Computed values

[LDA] perovskite-structured CaTiO3, (001) film clamped to the lattice of SrVO3, space group P21/m, pseudocubic axes a ≤ b (remark: not checked against measurements): length of lattice vector a = 3.776 Å, lattice constant b = 3.776 Å, c lattice parameter = 3.765 Å, V_f.u. = 53.67 Å^3, mean interoctahedral B–X–B bond angle = 153.1 deg, largest absolute difference between a cell angle and 90° = 1.2 deg
[r2SCAN+rVV10] ZrO2:Cr (Pca2₁, 12.5% cation-site substitution, 3.12% of O sites vacant for charge balance), stress-free, one quasi-random Zr28Cr4O62 cell (remark: not checked against measurements): unit-cell dimension a = 5.237 Å, b = 5.031 Å, c-axis lattice constant = 5.077 Å
[LDA] Al-doped rutile TiO2 with 2 Al replacing Ti and 1 O vacancy per 8 formula units, lowest arrangement found, (100) film at -1% biaxial strain, space group P1, the ideal rutile cell's axes (remark: not checked against measurements): length of lattice vector a = 4.559 Å, lattice constant b = 4.459 Å, c lattice parameter = 2.898 Å, V_f.u. = 29.45 Å^3, largest absolute difference between a cell angle and 90° = 1.6 deg
[LDA] rs-Ga0.75Sc0.25N with 12.5 cation% Lu, stress-free, one quasi-random Ga30Sc12Lu6N48 cell (remark: not checked against measurements): unit-cell dimension a = 4.328 Å
[LDA] Sc-doped wurtzite GaN with Sc on 50% of cation sites, stress-free, one quasi-random Ga24Sc24N48 cell: unit-cell dimension a = 3.358 Å, c-axis lattice constant = 5.008 Å
[r²SCAN] L12 Pt3Zn (space group Pm-3m): length of lattice vector a = 3.896 Å; vs lab value: a = 3.893 Å (diffraction)
[GGA-PBEsol] B-substituted AlN in the layered hexagonal phase, kept flat, with B at 8.33% cation-site occupancy, clamped to the wurtzite phase's (0001) plane at -3% biaxial strain, one quasi-random Al44B4N48 cell (remark: not checked against measurements): unit-cell dimension a = 2.977 Å, c-axis lattice constant = 4.953 Å
[GGA-PBEsol] perovskite-structured LaScO3, (001) film at -3% biaxial strain, space group P21/m, pseudocubic axes a ≤ b (remark: not checked against measurements): length of lattice vector a = 3.906 Å, lattice constant b = 3.906 Å, c lattice parameter = 4.139 Å, V_f.u. = 63.15 Å^3, mean interoctahedral B–X–B bond angle = 148.0 deg, largest absolute difference between a cell angle and 90° = 1.0 deg
[LDA] magnesium and zirconium co-doped zinc blende GaN, 25 at.% Mg and 25 at.% Zr on the cation sublattice, stress-free, one quasi-random Ga24Mg12Zr12N48 cell (remark: not checked against measurements): unit-cell dimension a = 4.627 Å
[r²SCAN] layered hexagonal (held flat) Al0.67Sc0.33N with La on 16.7% of the cation sites, clamped to the wurtzite phase's (0001) plane at +3% biaxial strain, one quasi-random Al24Sc16La8N48 cell (remark: not checked against measurements): unit-cell dimension a = 3.526 Å, c-axis lattice constant = 4.695 Å
[r²SCAN] delta-AuSn: length of lattice vector a = 4.3543 Å, c lattice constant = 5.6061 Å; vs lab value: a = 4.322, c = 5.523 Å (hP4)
[LDA] Sr2TiO4 in the Ruddlesden-Popper structure, (001) film at 0% biaxial strain, space group I4/mmm, the ideal Ruddlesden-Popper cell's axes a ≤ b (remark: not checked against measurements): length of lattice vector a = 3.834 Å, lattice constant b = 3.834 Å, c lattice parameter = 12.378 Å, V_f.u. = 90.99 Å^3, mean interoctahedral B–X–B bond angle = 180.0 deg
[LDA] rs-AlN with 41.7 cation% In, stress-free, one quasi-random Al28In20N48 cell (remark: not checked against measurements): unit-cell dimension a = 4.310 Å
[r²SCAN] cementite-type Pd3Si, axes c < a < b: length of lattice vector a = 5.832 Å, lattice constant b = 7.549 Å, c lattice constant = 5.275 Å; vs lab value: a = 5.735, b = 7.555, c = 5.26 Å (diffraction, on the paper's own axes)
[r²SCAN] rock-salt Zn0.67Mg0.33O with 12.5% Ga substitution and 6.25% compensating cation vacancies (both per cation site), stress-free, one quasi-random Zn23Mg16Ga6O48 cell (remark: not checked against measurements): unit-cell dimension a = 4.229 Å
[LDA] rs-AlN with 4.17 cation% Y, stress-free, one quasi-random Al46Y2N48 cell (remark: not checked against measurements): unit-cell dimension a = 4.059 Å